[r2SCAN] Sr₃PtAg (P2₁/c): average volume per atom = 33.8 Å^3/atom
[r2SCAN] ScPd12Bi3 (P4/mmm): average volume per atom = 16.8 Å^3/atom
[r2SCAN] Ba₂Rh₅Si₄ (Fmmm): average volume per atom = 18.8 Å^3/atom
[r2SCAN] Y₆GeAs₅ (C2/m): average volume per atom = 24.8 Å^3/atom
[r2SCAN+U] KWF5 (C2/c): average volume per atom = 18.9 Å^3/atom
[r2SCAN+U] LiCaVF₆ (P312): average volume per atom = 12.4 Å^3/atom
[r2SCAN+U] Na₂FeH₂F₈ (C2/m): average volume per atom = 10.9 Å^3/atom
[r2SCAN] Ti6IrGa (Pm-3): average volume per atom = 16.0 Å^3/atom
[r2SCAN] SrRuVO₆ (P3): average volume per atom = 13.3 Å^3/atom
[r2SCAN] HfTi3N2 (Amm2): average volume per atom = 13.1 Å^3/atom
[r2SCAN] Sr₃ZrTi₂O₉ (P3̄m1): average volume per atom = 12.7 Å^3/atom
[r2SCAN+rVV10] Cs2Sn3Cl8 (C2/m): average volume per atom = 34.4 Å^3/atom
[r2SCAN+rVV10] Na₂TlLaBr₆ (R3): average volume per atom = 33.5 Å^3/atom
[r2SCAN] TaVRuAl (F4̄3m): average volume per atom = 15.0 Å^3/atom
[r2SCAN] ThCr2B6 (Immm): average volume per atom = 9.4 Å^3/atom [experimental value: volume = 9.67 Å³/atom (diffraction)]
[r2SCAN] Ca₂Ir₃Si (R3̄m): average volume per atom = 17.2 Å^3/atom
[r2SCAN] HfCoGa (P6̄2m): average volume per atom = 15.1 Å^3/atom
[r2SCAN+U] Fe₃Cr₂Sb(PO₄)₆ (P1): average volume per atom = 12.4 Å^3/atom
[r2SCAN] Y₂CoSn₃ (Cm): average volume per atom = 23.3 Å^3/atom
[r2SCAN] CaMgZnIn (F4̄3m): average volume per atom = 22.7 Å^3/atom
[r2SCAN] Na₂NbO₂(AsO₄) (C2/c): average volume per atom = 13.6 Å^3/atom
[r2SCAN] LaZnAl₆ (P4/mmm): average volume per atom = 20.1 Å^3/atom
[r2SCAN] ZrCu2Zn20 (Fd-3m): average volume per atom = 14.3 Å^3/atom
[r2SCAN+rVV10] InGeF₅ (C2/m): average volume per atom = 15.1 Å^3/atom
[r2SCAN+rVV10] NaCaScCl₆ (P3̄1c): average volume per atom = 25.6 Å^3/atom
[r2SCAN] Ti₂IrPd (P4/mmm): average volume per atom = 15.1 Å^3/atom
[r2SCAN+rVV10] Tl₃AtCl₂ (C2/c): average volume per atom = 36.1 Å^3/atom
[r2SCAN+rVV10] La₂SnBi₄ (I4/mmm): average volume per atom = 32.8 Å^3/atom
[r2SCAN] Ba3Pd4In2 (C2/m): average volume per atom = 27.2 Å^3/atom
[r2SCAN+U+rVV10] Fr₆Co₂O₅ (Cm): average volume per atom = 26.6 Å^3/atom
[r2SCAN+rVV10] NaSbTe₂ (R3̄m): average volume per atom = 31.0 Å^3/atom
[r2SCAN+rVV10] RbKSn₂Bi₂ (P3m1): average volume per atom = 38.9 Å^3/atom